DFT results

KO (Cmce), -1.5% uniaxial strain along [100] / r2SCAN meta-GGA / total energy per atom referenced to zero strain: 0.795 meV atom⁻¹ / applied uniaxial stress (σ > 0 for tension): -0.802 GPa
mercury monoxide (HgO) (F-43m, no. 216) / r²SCAN+D3(BJ) / mean atomic volume: 17.8 Å^3/atom [measured: HgO (Imm2): volume 16.13 Å³/atom (diffraction)]